Simulation summary

At the LDA level, rock-salt lead(II) selenide in Fm3̄m shows a calculated bandgap of 0.3 eV. As measured, PbSe (Fm-3m) has a band gap of 0.27 eV (halite).
According to PW91, a (311) slab of fcc copper (9.7 Å film) has a calculated bandgap of 0.0 eV. Experimentally, bulk Cu (Fm-3m) has a band gap of 0 eV (a metal, no gap).
According to rSCAN, a two-dimensional (2D) nanosheet of 2H-tungsten telluride in P6₃/mmc (3 layers) has a calculated bandgap of 1.0 eV. As measured, WTe2 (1T' monolayer, Pmn21) has a band gap of 0.06 eV (monolayer, film, ARPES).
According to PBE+D3, a two-dimensional (2D) nanosheet of Sb₂S₃ (antimony(III) sulfide) in R3̄m (2 layers) has a calculated bandgap of 0.5 eV. As measured, bulk Sb2S3 (stibnite, Pnma) has a band gap of 1.72 eV.
At the LDA level, a sheet of GeSb2Se2Te2 in R3m (1 layer) shows a calculated bandgap of 0.6 eV.
According to revPBE+D3(BJ), a (112̄0) slab of B₃PAsSb in P3m1 (6.8 Å film) has a calculated bandgap of 0.3 eV.
According to vdW-DF-cx, Te (tellurium) in C2 has a calculated bandgap of 0.0 eV. In the lab, Te (trigonal) shows a band gap of 0.32 eV (low (cryogenic) temperature).
According to PBEsol, Ba₂PtH₆ in Cmce has a calculated bandgap of 1.5 eV.
At the BLYP level, VCr3 in Fm-3m shows a calculated bandgap of 0.0 eV.
According to r2SCAN, a (111) slab of fcc aluminum (11.5 Å film) has a calculated bandgap of 0.0 eV. Measurements on bulk Al (Fm-3m) find a band gap of 0 eV (a metal, no gap).
According to HSE06@PBE, a two-dimensional (2D) nanosheet of SnGeSe₂ in Pmc2₁ (1 layer) has a calculated bandgap of 1.5 eV.
At the HSE06@PBE level, Cs3Cd2PbF9 in P-3m1 shows a calculated bandgap of 4.7 eV.
At the LDA level, a (110) slab of zircon (ZrSiO₄) (4.6 Å film) shows a calculated bandgap of 4.0 eV. In experiments on bulk ZrSiO4 (body-centred tetragonal, I41/amd), the band gap is 6.5 eV (approximate experimental value).
At the HSE06@PBE level, a (001) slab of Ba₂ZnO₃ in C2/c (18.7 Å film) shows a calculated bandgap of 4.0 eV.
According to HSE06@PBE, a (112̄0) slab of Na₂PdC₂ in P3̄m1 (4.5 Å film) has a calculated bandgap of 2.0 eV. When bulk Na2PdC2 (P-3m1) is measured, the smallest direct gap is 2.09 eV (powder, diffuse reflectance).
At the r2SCAN+rVV10 level, TaNb₂C₃ in P3̄m1 shows a calculated bandgap of 0.0 eV.
At the r2SCAN level, a (100) slab of In₃Ga₂P₅ in I4̄m2 (8.2 Å film) shows a calculated bandgap of 1.5 eV.
At the LDA level, a (001) slab of Ni₃In₂Bi₂ in C2/m (15.4 Å film) shows a calculated bandgap of 0.0 eV.
At the GW (G0W0 from PBE) level, Pb2Ge2TeSe3 in Cm shows a calculated bandgap of 0.4 eV.
According to PBEsol+D3(BJ)+SOC, a (100) slab of bct indium (13.4 Å film) has a calculated bandgap of 0.0 eV. Experimentally, bulk In (I4/mmm) has a band gap of 0 eV (a metal, no gap).
According to HSE03, wurtzite gallium(III) arsenide in P6₃mc has a calculated bandgap of 1.3 eV. In the lab, GaAs (phase not stated) shows a band gap of 1.4 eV (n+ layer, rounded value).
According to HSE06@PBE, a (110) slab of GeSiO₄ in C222₁ (5.1 Å film) has a calculated bandgap of 6.1 eV.
At the PBE0@PBE level, a film, in (112̄0) orientation, of Hg₂Zn₃S₅ (about 8 Å thick (on the ordered crystal's own axes), with Se for the outermost S) shows a calculated bandgap of 3.1 eV.
According to PBE, the (010) surface of Al4As3F3 in Cm (7.9 Å film) has a calculated bandgap of 1.9 eV.
At the PBEsol level, a (010) film of NbMo (about 9 Å thick ({110} on the underlying cubic axes)) shows a calculated bandgap of 0.0 eV.
At the r2SCAN level, Zn₂SnGeN₄ in Pc shows a calculated bandgap of 1.3 eV.
At the PBE level, cubic barium titanium oxide in Pm3̄m shows a calculated bandgap of 1.9 eV. Experimentally, it has a band gap of 3.41 eV (thermal gap from high-temperature equilibrium conductivity (above 600 C), conductivity minimum vs PO2).
At the HSE06 level, a two-dimensional (2D) nanosheet of MgCdCl₄ in C2/m (2 layers) shows a calculated bandgap of 5.6 eV.
According to HSE06, the (10-10) surface of HgZnSe2 in P63mc (10.8 Å film) has a calculated bandgap of 1.3 eV.
According to PW91, a (100) slab of chalcostibite copper antimony disulfide (9.2 Å film) has a calculated bandgap of 0.4 eV. When CuSbS2 (Pnma) is measured, the band gap is 1.5 eV (direct, p-type).
At the PBE level, a (110) slab of BaSrPt₂Sb₆ in Amm2 (8.0 Å film) shows a calculated bandgap of 0.0 eV.
At the HSE06 level, a two-dimensional (2D) nanosheet of WSSe in P3̄m1 (2 layers) shows a calculated bandgap of 1.9 eV. As measured, WSSe (P3m1) has an optical gap of 1.89 eV (film, 1 layer, 4 K, reflectance contrast and photoluminescence).